Simulation summary

## TaWS4 (P-6m2), V substituting for Ta, 1 in 4
MACE-MPA-0 (machine-learned potential) results
remark: doubtful: it includes the strain energy of another functional's geometry
ΔE_sub: 0.60 eV

## NbTi3C4 (R-3m), neutral vacancy on the C sublattice (next to 3 Nb and 3 Ti), 32-atom cell
DFT (LDA) results
D(E) averaged from about 0.4 eV below to about 0.4 eV above EF: 0.258 states/eV per atom

## TiS2 (P-3m1), sheet, 5 layers
rev-vdW-DF2 results
D(E) averaged from about 0.2 eV below to about 0.2 eV above EF: 0.167 states/eV per atom

## AsSbCl3I3 (P3), atomically thin sheet, 1 layer
r2SCAN+D3(BJ) results
remark: doubtful
ionisation energy: 7.04 eV

## FeSi-type manganese monosilicide(001), 9.0 Å film
DFT-PBEsol results
net magnetization: 0.78 Bohr magnetons per atom

## Ag5O6I (R-3c), neutral I-on-Ag antisite (6-fold site), 24-atom cell
DFT-PBEsol results
calculated largest gap near EF: 0.397 eV
calculated occupied-unoccupied gap: 0.207 eV
experiment: undoped Ag5O6I (R-3c): band gap = 1.4 eV (optical)

## WGeSi(100) (C2/m), 8.0 Å film
PET-OMAD-S (machine-learned potential) results
surface energy γ: 2.01 J/m^2

## SrPd2As2 (I4/mmm), Ag substituting for Pd, 10% Ag
DFT-r2SCAN results
cell length a: 4.392 Å
c: 10.42 Å
average distance from the dopant site to its 4 nearest neighbors: 2.659 Å
relative change in mean atomic volume: 0.847 %

## L10 PdNi(110), 9.4 Å film
DFT-PBEsol results
D(E) averaged from about 0.2 eV below to about 0.2 eV above EF: 1.672 states/eV per atom
near-EF spin polarization: -68.72 %
highest spin magnetic moment among all atomic sites: 0.879 Bohr magnetons

## MgCdZn2O4(010) (Cm), 6.8 Å film
DFT-PBE results
ionisation energy: 5.84 eV

## copper gallium sulfide (P4/mmm)
DFT-r2SCAN results
calculated bandgap: 0.00 eV
experiment: CuGaS2 (I-42d): band gap = 2.33 eV

## In2GaAl2P5 (I-4m2)
DFT-PBEsol results
calculated largest gap near EF: 1.405 eV
calculated occupied-unoccupied gap: 1.405 eV

## Ge2Sb4SeTe7 (Cm)
DFT (LDA) results
volume per atom: 29.0 Å^3/atom

## corundum-type In2O3 (R-3c)
DFT-PBE results
remark: doubtful: it includes the strain energy of another functional's geometry
E_f: -1.49 eV per atom
experiment: formation enthalpy = -1.9193 eV/atom (α, 298 K)

## Al2MnCu(110) (P4/mmm), 5.9 Å film
DFT-r2SCAN results
net magnetization: 0.77 Bohr magnetons per atom

## WMoSeTeS2 (P3m1)
DFT-PBEsol results
remark: doubtful: it includes the strain energy of another functional's geometry
E_f: -0.64 eV per atom